Calculated properties

formula	space group	case	observed	method	remark	result
gadolinium lanthanum bromide (GdLaBr6)	-	freestanding sheet, on the lattice of GdYBr6	-	PBE	-	conduction band minimum below the vacuum level 5.12 eV
lanthanum palladium silicide (LaPd2Si3)	P6/mmm, hexagonal	-	-	PBEsol	-	frequency of the lowest Γ-point optical mode (negative values denote imaginary frequencies) 41.91 cm-1
NaCl-type RbBr	-	at 2 GPa	RbBr (Fm-3m) at ambient pressure: volume 40.65 Å³/atom (diffraction)	MACE-MPA-0+D3(BJ) (machine-learned potential)	-	cell volume per atom 36.0 Å³/atom
chromium rhenium silicide (Cr3ReSi4)	R3, rhombohedral	-	-	MACE-MPA-0 (machine-learned potential)	-	frequency of the lowest Γ-point optical mode (negative values denote imaginary frequencies) 135.6 cm-1
ferroelectric LiTaO3	R3c	+1% uniaxial strain along [11-20]	-	PBEsol	doubtful	directional harmonic mean hole mass ⟨1/m_h*⟩⁻¹ 2.295 m_e
iridium nickel silicide (IrNiSi4)	R-3m, rhombohedral	-	-	MACE-MPA-0 (machine-learned potential)	-	C44 43.00 GPa; Poisson's ratio (Voigt–Reuss–Hill average) 0.397; aggregate compressional wave velocity V_P 5.639 km/s; speed of sound (shear waves, polycrystal) 2.331 km/s; Debye temperature from elastic wave velocities 321.3 K
Nb2CN	P4/mmm, tetragonal	+1.5% uniaxial strain along [100]	-	r2SCAN	-	lattice parameter c 4.439 Å; volumetric mass density 7.953 g/cm^3; ⟨d_NN⟩ 2.219 Å; shortest N–X distance (X in the first shell) 2.219 Å; largest N–ligand distance in the first coordination shell 2.232 Å; strain averaged over the two transverse directions -0.394 %
orthorhombic perovskite MgGeO3	-	+1.5% uniaxial strain along [001]	-	PBE+D3	-	directional harmonic mean hole mass ⟨1/m_h*⟩⁻¹ 1.210 m_e; energy relative to the unstrained structure 1.827 meV atom⁻¹; σ (uniaxial, tension positive) 3.895 GPa
lutetium zinc indium carbide (Lu6ZnInC2)	P4/mmm, tetragonal	+2.25% shear strain between [001] and [110]	-	PBE	-	near-Fermi-level density of states (DOS, window half-width ≈ 0.2 eV) 0.691 states/eV per atom
SiTeI2	C2/m, monoclinic	-	-	PET-OMAD-S (machine-learned potential)	doubtful: it includes the strain energy of another functional's geometry	formation enthalpy -0.02 eV per atom
Pb3C2Ge	P3m1, trigonal	-	-	PBE	-	near-Fermi-level density of states (DOS, window half-width ≈ 0.2 eV) 0.231 states/eV per atom
thallium chloride (TlCl)	Fm-3m, cubic	+1.5% shear strain between [110] and [001]	unstrained TlCl (Pm-3m): static permittivity 31.9 (table mostly at 300 K)	PBE	doubtful	low-frequency dielectric constant 24.4
bismuth ruthenium lanthanum oxide (Bi2RuLaO6)	R3, rhombohedral	-	-	rSCAN	-	net magnetic moment μ 0.10 Bohr magnetons per atom
Tl-2201 (Tl2Ba2CuO6)	I4/mmm, tetragonal	+3% biaxial strain in the (100) plane, other dimensions held	-	PET-OMAD-S (machine-learned potential)	-	energy relative to the unstrained structure 14.91 meV atom⁻¹; mean in-plane normal stress in the tension-positive convention 4.764 GPa
NaAsTe2	P4/mbm, tetragonal	-	-	SCAN	-	near-Fermi-level density of states (DOS, window half-width ≈ 0.2 eV) 0.699 states/eV per atom
Fe-Ga compound Fe3Ga	Fm-3m, cubic	on the lattice of Fe3Si	-	PBEsol	-	⟨d_NN⟩ 2.406 Å; mean bond length between the Ga site and its 8 nearest neighbours 2.406 Å
magnesium tin nitride (MgSnN2)	P3m1, trigonal	-0.8% biaxial strain in the (11-20) plane	-	PBE	-	cell volume per atom 14.3 Å³/atom
Gd-Mn-In compound GdMn4In8	I4/mmm, tetragonal	-	-	PBE+U	-	net magnetic moment μ 0.39 Bohr magnetons per atom
ZrTaC2	P4/mmm	-	-	PBE	-	volumetric mass density 10.25 g/cm^3; ⟨d_NN⟩ 2.284 Å; unit-cell parameter a 3.241 Å; lattice parameter c 4.569 Å; mean bond length between the Zr site and its 6 nearest neighbours 2.289 Å
L12 TiPd3	Pm-3m, cubic	on the lattice of TiZn3	-	PBE	doubtful	near-Fermi-level density of states (DOS, window half-width ≈ 0.2 eV) 0.354 states/eV per atom
B2AsSb	R3m, rhombohedral	-	-	PBEsol	-	theoretical bandgap 0.59 eV
barium cerium molybdenum sulfide (Ba2CeMoS6)	P4/mmm, tetragonal	-	-	WC	doubtful: it includes the strain energy of another functional's geometry	formation enthalpy -1.45 eV per atom
Cu2H2OS	Pm	-	-	PBE	-	volumetric mass density 4.207 g/cm^3; ⟨d_NN⟩ 1.489 Å; unit-cell parameter a 4.276 Å; cell length b 3.757 Å; average first-shell bond length around the Cu site 2.139 Å
SnSSe	R3m, rhombohedral	on the lattice of WSSe	SnSSe (alloy, P-3m1): band gap 1.59 eV (nanostructure, diffuse reflectance)	TPSS	-	theoretical bandgap 0.00 eV
nickel antimonide (NiSb)	Fm-3m, cubic	-	-	LDA	-	near-Fermi-level density of states (DOS, window half-width ≈ 0.2 eV) 0.609 states/eV per atom; average Fermi velocity 9.174 10⁵ m/s; energy relative to the P63/mmc phase 296.1 meV atom⁻¹
ordered Si0.5Sn0.5	Pmma, orthorhombic	-3% uniaxial strain along [010]	-	MACE-MPA-0 (machine-learned potential)	-	energy relative to the unstrained structure 3.564 meV atom⁻¹; σ (uniaxial, tension positive) -1.383 GPa
Th3B2C3	P2/m, monoclinic	-1% uniaxial strain along [001]	-	r2SCAN	-	largest Th–ligand distance in the first coordination shell 3.050 Å; strain averaged over the two transverse directions 0.192 %
cubic perovskite KCaCl3	-	-	KCaCl3 (orthorhombic, Pnma): formation enthalpy -1244.3 kJ/mol (298 K)	revPBE+D3(BJ)	doubtful: it includes the strain energy of another functional's geometry	formation enthalpy -2.40 eV per atom
LiFeP2O7	P2_1, monoclinic	+3% biaxial strain in the (001) plane	LiFeP2O7 (P21): a = 4.809, b = 8.057, c = 6.928 Å (neutron powder diffraction, on the paper's own axes)	PBEsol	-	unit-cell parameter a 5.006 Å; cell length b 8.356 Å; lattice parameter c 6.847 Å; volumetric mass density 2.897 g/cm^3; ⟨d_NN⟩ 1.611 Å; shortest O–X distance (X in the first shell) 1.518 Å
CuSbF4	Cmmm	at 4 GPa	-	PBEsol	doubtful	near-Fermi-level density of states (DOS, window half-width ≈ 0.2 eV) 0.480 states/eV per atom
Co-Cu compound CoCu	Fd-3m, cubic	-	-	PBEsol	-	near-Fermi-level density of states (DOS, window half-width ≈ 0.4 eV) 0.944 states/eV per atom; electron spin polarization in an energy window around E_F -65.80 %; largest local magnetic moment (spin contribution) 1.585 μB; E − E(R-3m ordering) -5.116 meV atom⁻¹
PbCdSeTe	R3m, rhombohedral	-0.8% uniaxial strain along [0001]	-	LDA	-	energy relative to the unstrained structure 0.253 meV atom⁻¹; σ (uniaxial, tension positive) -0.385 GPa